With DFT (PBEsol), we obtain for CaCoIn5 (P4/mmm, #123) an energy of formation of -0.2 eV/atom. Calculations on Li3FeAl2O6 (C2/m, #12) with r²SCAN+U yield an energy of formation of -2.7 eV/atom. Calculations on GdZnGaGe2 (P3m1, #156) with DFT (PBEsol) yield an energy of formation of -0.4 eV/atom. With r²SCAN+rVV10, we obtain for Na6OTe2 (Fm-3m, #225) an energy of formation of -1.1 eV/atom. Calculations on AgAlSnTe4 (I-4, #82) with r²SCAN+rVV10 yield an energy of formation of -0.3 eV/atom. With r2SCAN meta-GGA, we obtain for cubic cadmium sulfide (F-43m, #216) an energy of formation of -0.8 eV/atom. Measurements on CdS (F-43m) find a formation enthalpy of -148 kJ/mol (give or take 0.022, at 298 K, by oxide melt solution calorimetry). With r2SCAN meta-GGA, we obtain for NaSbF6 (sodium hexafluoroantimonate) (Fm-3m, #225) an energy of formation of -2.7 eV/atom. Experiment gives it a formation enthalpy of -2060 kJ/mol (298 K). With r2SCAN meta-GGA, we obtain for Na2ZnSi2O6 (Fdd2) an energy of formation of -2.5 eV/atom. Calculations on RbN2 (Immm, #71) with r2SCAN meta-GGA yield an energy of formation of -0.2 eV/atom. Calculations on Y2O3 (yttrium oxide) (R-3c, #167) with r2SCAN meta-GGA yield an energy of formation of -3.8 eV/atom. Experimentally, Y2O3 (cubic, Ia-3) has a formation enthalpy of -1905 kJ/mol, or -3.949 eV/atom (298 K). Calculations on HoCd4 (Imma) with r2SCAN meta-GGA yield an energy of formation of -0.2 eV/atom. Calculations on MgWRu2 (Fm-3m, #225) with r2SCAN meta-GGA yield an energy of formation of -0.2 eV/atom. Calculations on WC-type ZrSe (P-6m2, #187) with r²SCAN+rVV10 yield an energy of formation of -1.6 eV/atom. With r2SCAN meta-GGA, we obtain for CoNb2O6 (cobalt niobate) (P4_2/mnm, #136) an energy of formation of -2.5 eV/atom. Calculations on Mg2Ga2Se5 (P-3m1, #164) with r²SCAN+rVV10 yield an energy of formation of -1.0 eV/atom. Calculations on Ca2SnCl6 (P-31m, #162) with r²SCAN+rVV10 yield an energy of formation of -2.2 eV/atom. Calculations on Ti4Ni2As3 (Amm2, #38) with r2SCAN meta-GGA yield an energy of formation of -0.9 eV/atom. With r²SCAN+rVV10, we obtain for AgZn3GaS5 (C2221) an energy of formation of -0.8 eV/atom. Calculations on sigma-nickel pyrophosphate (P2_1/c, #14) with r²SCAN+U yield an energy of formation of -2.1 eV/atom. Calculations on CuMn2(PO4)3 (P-1, #2) with r²SCAN+U yield an energy of formation of -2.1 eV/atom. With r2SCAN meta-GGA, we obtain for tetragonal MgTi2O4 an energy of formation of -3.1 eV/atom. Calculations on AlSiCN (Pmc2_1, #26) with r2SCAN meta-GGA yield an energy of formation of -0.9 eV/atom. Calculations on ScNi2Ge3 (I4/mmm) with DFT (PBEsol) yield an energy of formation of -0.6 eV/atom. With r2SCAN meta-GGA, we obtain for TiMo3B4 (Amm2, #38) an energy of formation of -0.7 eV/atom.